LaIrSi3 in #107 was studied in r²SCAN, where its average volume per atom equals 18.1 Å³ per atom. Measurements on it find a volume of 17.99 Å³/atom (diffraction).
Within optB86b-vdW, W3Mo2 in #166 is found to have an average volume per atom of 15.7 Å³ per atom.
Within DFT-LDA, zinc-blende CdTe (ε_biax = +1.5% in the (001) plane) is found to have an average volume per atom of 33.2 Å³ per atom. When unstrained CdTe (F-43m) is measured, the volume is 34.01 Å³/atom (diffraction).
Within GGA-PBEsol, wurtzite MgSe in P63mc (+1% biaxial strain in the (0001) plane) is found to have an average volume per atom of 26.4 Å³ per atom.
Within MS2, KAs4O6I in #191 is found to have an average volume per atom of 18.8 Å³ per atom. In experiments on KAs4O6I (P6/mmm), the volume is 18.35 Å³/atom (diffraction).
Within MACE-MPA-0+D3(BJ) (machine-learned potential), ScInAl2N4 in P4mm is found to have an average volume per atom of 10.4 Å³ per atom.
SiGe in #164 (ε_biax = +2% in the (0001) plane) was studied in r²SCAN, where its average volume per atom equals 22.1 Å³ per atom.
Ca2PI in #166 was studied in DFT-LDA, where its average volume per atom equals 27.8 Å³ per atom. Measurements on it find a volume of 29.75 Å³/atom (diffraction).
rock-salt NaBr in #225 was studied in PBE+D4, where its average volume per atom equals 26.4 Å³ per atom. Experimentally, it has a volume of 26.65 Å³/atom (305 K, diffraction).
Zn2SSe in #115 was studied in PBE+D3(BJ), where its average volume per atom equals 21.0 Å³ per atom.
ε-Ti2N (ε_biax = +2.4% in the (001) plane) was studied in GGA-PBEsol, where its average volume per atom equals 12.5 Å³ per atom. Experimentally, unstrained Ti2N (P42/mnm) has a volume of 12.37 Å³/atom (diffraction).
LaAg3B2 in #191 was studied in PET-MAD-S 1.6 (machine-learned potential), where its average volume per atom equals 15.9 Å³ per atom.
Within r²SCAN, CuAu-ordered GaAlAs2 in P-4m2 (-0.8% uniaxial strain along [001]) is found to have an average volume per atom of 22.7 Å³ per atom.
SrCaZnN2 in #63 was studied in PET-OMAD-S (machine-learned potential), where its average volume per atom equals 17.1 Å³ per atom.
Within DFT-LDA, cubic Ca3PCl3 (ε_biax = +1.5% in the (001) plane) is found to have an average volume per atom of 25.3 Å³ per atom. Measurements on unstrained Ca3PCl3 (Pm-3m) find a volume of 26.22 Å³/atom (diffraction).
TaW2Cu in #216 was studied in PET-OMAD-S (machine-learned potential), where its average volume per atom equals 15.3 Å³ per atom.
NaAlSi in #129 (at 6 GPa) was studied in r²SCAN+rVV10, where its average volume per atom equals 18.3 Å³ per atom. Experiment gives NaAlSi (P4/nmm) at ambient pressure a volume of 21.03 Å³/atom (diffraction).
rock-salt RbH in Fm-3m was studied in PET-OMAD-S (machine-learned potential), where its average volume per atom equals 26.1 Å³ per atom. In experiments on it, the volume is 27.35 Å³/atom (298 K, diffraction).
Within GGA-PBE, MgTe in #36 is found to have an average volume per atom of 34.4 Å³ per atom. Experiment gives MgTe (P63mc) a volume of 32.42 Å³/atom (diffraction).
CaCd2P2 in #164 was studied in GGA-PBEsol, where its average volume per atom equals 21.7 Å³ per atom. Measurements on CaCd2P2 (P-3m1) find a volume of 22.28 Å³/atom (diffraction).
Within BLYP, double perovskite Ba2MgWO6 (at 5 GPa) is found to have an average volume per atom of 13.7 Å³ per atom. When Ba2MgWO6 (Fm-3m) at ambient pressure is measured, the volume is 13.35 Å³/atom (diffraction).
Within TPSS, Ba2BeN2 in #139 is found to have an average volume per atom of 20.5 Å³ per atom.
Within GGA-PBE, B2 AuZn (at 20 GPa) is found to have an average volume per atom of 14.4 Å³ per atom. When AuZn (Pm-3m) at ambient pressure is measured, the volume is 15.48 Å³/atom (diffraction).
Within PET-OMAD-S (machine-learned potential), K2AuP in Cmcm is found to have an average volume per atom of 27.2 Å³ per atom. When K2AuP (Cmcm) is measured, the volume is 27.90 Å³/atom (diffraction).